Computed values

crystal  symmetry  case  theory  remark  result  expt.
cubic copper lead tungsten selenide (Cu6PbWSe8)  F-43m  -  r2SCAN meta-GGA  -  cell parameter a 11.37 Å; crystallographic density Dx 6.339 g/cm³; average nearest-neighbour interatomic distance 2.427 Å  -
rhombohedral sodium copper bromide (Na4CuBr5)  R3m  -  DFT-LDA  -  reciprocal of the direction-averaged inverse hole effective mass 1.057 m_0  -
cubic CuSbF6  Fm-3m  -  SCAN+rVV10  -  density of states within about 0.2 eV of the Fermi energy 0.288 states/eV per atom; spin polarization near the Fermi level -86.32 %; maximum spin magnetic moment on a single atom 0.205 μ_B  -
Hg2Mn3Se4Te  Imm2  -  MACE-MPA-0 (machine-learned potential)  without LO-TO splitting  highest Γ-point phonon frequency 196 1/cm  -
orthorhombic strontium hafnium oxide (SrHfO3)  Cmcm  -  optB88-vdW  -  computed smallest valence-to-conduction band gap at the same k-point 4.005 eV  SrHfO3 (Pnma): band gap = 6.1 eV (film, spectroscopic ellipsometry)
tetragonal MgCu2GeSe4  I-4  -  PET-OMAD-S (machine-learned potential)  -  single-crystal elastic constant C44 31.54 GPa; Poisson's ratio (Voigt–Reuss–Hill average) 0.335; longitudinal wave velocity of the polycrystalline aggregate 4.277 km s⁻¹; vt (polycrystal) 2.129 km s⁻¹; Debye temperature ΘD from the average sound velocity 252.9 K  -
Mg4Sc5Ni  P4/mmm  -  HSE06 hybrid DFT  -  single-crystal elastic constant C33 64.39 GPa; single-crystal elastic constant C44 50.57 GPa; Poisson's ratio (Voigt–Reuss–Hill average) 0.274; longitudinal wave velocity of the polycrystalline aggregate 5.754 km s⁻¹; vt (polycrystal) 3.208 km s⁻¹; Debye temperature ΘD from the average sound velocity 379.9 K  -
trigonal tantalum molybdenum nitride (Ta3MoN2)  P3m1  -  rMS-RPBEl  -  density of states within about 0.2 eV of the Fermi energy 0.502 states/eV per atom  -
Ti2NbMoCo4Al4  Cm  -  SevenNet-l3i5 (machine-learned potential)  -  softest optical mode frequency at q = 0 (negative if unstable) 62.64 1/cm  -
tetragonal intermetallic CrPd6Zn  P4/mmm  spins parallel  BEEF-vdW  -  magnetic moment 0.27 Bohr magnetons per atom  -
monoclinic C9H14Cl6N2O4  P21  -  r2SCAN+D3(BJ)  -  average electron effective mass 2.81 m_0  -
tetragonal intermetallic SrPtCuGa2  P4/nmm  +1.5% biaxial strain in the (001) plane  DFT (PBEsol)  -  mean atomic volume 19.1 Å3/atom  -
monoclinic intermetallic MnCoFe2Ni2  P2/m  -  BLYP  -  density of states within about 0.2 eV of the Fermi energy 1.261 states/eV per atom; spin polarization near the Fermi level 33.19 %; maximum spin magnetic moment on a single atom 2.161 μ_B  -
tetragonal CuSO4  I-4  -  AM05  -  enthalpy of formation -0.93 eV per atom  CuSO4 (Pnma): formation enthalpy = -772.2 kJ/mol (298.15 K)
Ba4Co2AuZn  P-6m2  on the lattice of Ba4Rh2AuZn  r2SCAN meta-GGA  -  density of states within about 0.2 eV of the Fermi energy 1.227 states/eV per atom; spin polarization near the Fermi level -46.28 %; maximum spin magnetic moment on a single atom 1.950 μ_B  -
InSc4N5  I4/m  +0.75% biaxial strain in the (001) plane  optB88-vdW  -  average electron effective mass 0.56 m_0  -